Simulation summary

| formula | symmetry | system | functional | remark | heat of formation [eV per atom] | expt. |
|---|---|---|---|---|---|---|
| BaSr2Ru3O9 | R3m | - | LDA | doubtful: it includes the strain energy of another functional's geometry | -2.33 | - |
| YbPdPb | P-62m | - | PBEsol | - | -0.67 | - |
| trigonal silver fulminate (AgNCO) | - | - | HSE06 | - | 0.38 | - |
| KMgCuSe2 | P2/c | - | LDA | doubtful: it includes the strain energy of another functional's geometry | -0.88 | - |
| InAl4P2As3 | Cm | - | LDA | doubtful: it includes the strain energy of another functional's geometry | -0.48 | - |
| Bi2Se3 | R-3c | - | r2SCAN | - | -0.36 | Bi2Se3 (R-3m): formation enthalpy = -33.5 kcal/mol (298 K, high-temperature calorimetry) |
| In3P2Sb | Cm | - | PBEsol | - | -0.11 | - |
| HfFe4Ni | F-43m | - | rVV10 | doubtful: it includes the strain energy of another functional's geometry | -0.14 | - |
| HgInPSe | R3m | - | PBEsol | - | -0.22 | - |
| HgSb2S2Cl2 | C2/m | - | HSE06 | doubtful: it relaxed to a cell whose proportions differ from the given one's by over 8% | -0.43 | - |
| ordered Sb2S0.5Te2.5 | C2/m | - | PET-MAD-S 1.6+D3(BJ) (machine-learned potential) | - | -0.18 | - |
| Cs2Ca2PAs | P4mm | - | TPSS | doubtful: it includes the strain energy of another functional's geometry | -0.90 | - |
| Cs2RbI3Br6 | C2/m | - | r2SCAN+D3(BJ) | doubtful: it includes the strain energy of another functional's geometry | -1.35 | - |
| Rh2Sn | Pnma | - | MACE-MPA-0 (machine-learned potential) | - | -0.39 | - |
| MgRhSb | F-43m | - | PBEsol | - | -0.50 | - |
| TiTa2Ru5Al2 | P4/mmm | - | r2SCAN+rVV10 | - | -0.70 | - |
| La6SbBi2As3 | C2 | - | HSE06 | doubtful: it includes the strain energy of another functional's geometry | -1.57 | - |
| HfZr2STe5 | Cm | isolated sheet, number of layers: 1 | LDA | doubtful: it includes the strain energy of another functional's geometry | -0.91 | - |
| ZrTaCo3Ni | R3m | - | PBEsol | - | -0.29 | - |
| Co2Ga3 | P-3m1 | - | MACE-MPA-0 (machine-learned potential) | - | -0.27 | - |
| ZrTiGe2O8 | I-4 | - | RPA@r2SCAN | - | -2.61 | - |
| Ca4H7F | P-43m | - | r2SCAN | - | -1.10 | - |
| RuRh4 | R-3m | - | HSE06 | doubtful: it includes the strain energy of another functional's geometry | 0.02 | - |
| GeS | P63mc | - | rVV10 | - | -0.38 | GeS (Pnma): formation enthalpy = -69 kJ/mol (298 K) |
| Mn6FeCo3Ge6 | P312 | - | PBEsol | - | -0.14 | - |
| Ru3Ir3Co | R3m | - | PBEsol | - | 0.02 | - |
| CuPtSb | F-43m | - | PBEsol | - | -0.19 | - |
| CsTlTeSe2 | C2/m | - | r2SCAN | - | -0.63 | - |
| Ti3Nb2Al2C3 | R3m | - | AM05 | doubtful: it includes the strain energy of another functional's geometry | -0.75 | - |
| KAg3ZrSeS3 | R3m | - | HSE06 | - | -0.92 | - |
| SrI2 | Pbca | - | PET-OMat-S (machine-learned potential) | - | -1.83 | formation enthalpy = -562 kJ/mol (quoted from a thermochemical compilation) |
| tetragonal H4NBr | - | - | r2SCAN+D3(BJ) | - | -0.66 | H4NBr (solid, Pm-3m): formation enthalpy = -270.3 kJ/mol (298 K) |